| Compound | Symmetry | Method | Theoretical lowest direct band-gap energy E_dir [eV] | experiment |
|---|---|---|---|---|
| ordered PbSe0.5S0.5 | P4/mmm | r2SCAN | 0.566 | PbSe0.5S0.5 (alloy, Fm-3m): band gap 0.33 eV (300 K) |